DFT results

At the r²SCAN level, tetragonal MgMn3CoNi3 (P4mm) shows a formation energy of -0.22 eV/atom. According to r2SCAN+U, monoclinic Ag3NiF6 (P21/c) has a calculated least direct gap of 0.36 eV. According to r²SCAN, PrNi5 (P6/mmm) has a volume of 13.8 Å³/atom. As measured, it has a volume of 14.17 Å³/atom (diffraction). At the r2SCAN+rVV10 level, orthorhombic Ag2BaGeTe4 (I222) shows a shear modulus of 12 GPa and a Young's modulus of 33 GPa.